{"formula": "hafnium tin sulfide HfSnS₄", "sg": "P2/m, No. 10", "xc": "PBE+D3(BJ)", "volume [Å³ per atom]": 22.2}
{"formula": "iron copper oxide Fe₅CuO₈", "sg": "R-3m, No. 166", "xc": "DFT (PBE)", "remark": "not the ground state; doubtful", "magnetic moment [Bohr magnetons per atom]": 1.48, "measured": "Cu0.5Fe2.5O4 (alloy, spinel, Fd-3m): saturation moment per atom = 0.723 μB (polycrystal, quenched from 1150 °C)"}
{"formula": "thallium chromium vanadium oxide TlCrVO₄", "sg": "Pmmn, No. 59", "xc": "r2SCAN meta-GGA", "magnetic moment [Bohr magnetons per atom]": 0.00}
{"formula": "InGaAl3As5", "sg": "R3m", "case": "+0.75% biaxial strain in the (0001) plane", "xc": "r2SCAN meta-GGA", "theoretical E_gap [eV]": 0.72}
{"formula": "SiGe", "sg": "Pmma", "case": "-0.8% uniaxial strain along [001]", "xc": "GFN1-xTB (tight binding)", "remark": "without LO-TO splitting", "highest phonon wavenumber at q = 0 (without LO–TO splitting) [cm-1]": 436, "measured": "Si0.5Ge0.5 (diamond-type random alloy, Fd-3m): highest zone-centre phonon = 490 cm⁻¹ (film, 300 K, Raman scattering)"}
{"formula": "gallium(III) antimonide-I", "xc": "r2SCAN meta-GGA", "theoretical E_gap [eV]": 0.39, "measured": "band gap = 0.81 eV (zinc blende, 0 K, low-temperature photoluminescence)"}
{"formula": "Mg₃SiO₅", "sg": "R3m, No. 160", "xc": "HSE06@PBE", "theoretical lowest direct bandgap [eV]": 4.131}
{"formula": "CoPt₂Ni intermetallic", "sg": "Pmmm, No. 47", "case": "under biaxial strain of +3% in the (100) plane, other dimensions fixed", "xc": "PET-OMat-S (machine-learned potential)", "strain-induced change in total energy [meV/atom]": 32.04, "mean in-plane normal stress in the tension-positive convention [GPa]": 12.09}
{"formula": "Ca₂SrP₂O₈", "sg": "R-3m, No. 166", "case": "[0001] axis strained uniaxially by +1.2%", "xc": "PBEsol+D3(BJ)", "conduction-band effective mass [m0]": 1.14}
{"formula": "Co₂GeSi", "sg": "P4/mmm, No. 123", "case": "P = 8 GPa", "xc": "revTPSS", "remark": "doubtful", "average band velocity magnitude at E_F [10⁵ m/s]": 4.264}
{"formula": "zinc-blende indium(III) phosphide", "case": "[110] axis strained uniaxially by -1.5%", "xc": "DFT (PBEsol)", "remark": "without LO-TO splitting", "highest phonon wavenumber at q = 0 (without LO–TO splitting) [cm-1]": 299, "measured": "unstrained InP (zinc blende (B3), F-43m): highest zone-centre phonon = 306.9 cm⁻¹ (confocal micro-Raman)"}
{"formula": "Pb₂SnSeTe₂", "sg": "Imm2, No. 44", "case": "(010) biaxial strain, ε = +1.6%", "xc": "CHGNet 0.3.0 (machine-learned potential)", "strain-induced change in total energy [meV/atom]": 1.089, "mean in-plane normal stress in the tension-positive convention [GPa]": 0.341}
{"formula": "NaFeRhF6", "sg": "P42nm", "xc": "PBE+U", "magnetic moment [Bohr magnetons per atom]": 0.44}
{"formula": "strontia", "sg": "P4/nmm, No. 129", "xc": "PBE+D3(BJ)", "conduction-band effective mass [m0]": 0.38, "measured": "SrO (Fm-3m): electron mass = 0.77 m_e (polaron, Hall mobility)"}
{"formula": "W₃MoS₄Se₄", "sg": "Pmm2, No. 25", "case": "(010) biaxial strain, ε = -2%", "xc": "PBE+D3(BJ)", "volume [Å³ per atom]": 18.0}
{"formula": "In₃GaTeSe₃", "sg": "P3m1, No. 156", "xc": "DFT (PBEsol)", "theoretical E_gap [eV]": 0.19}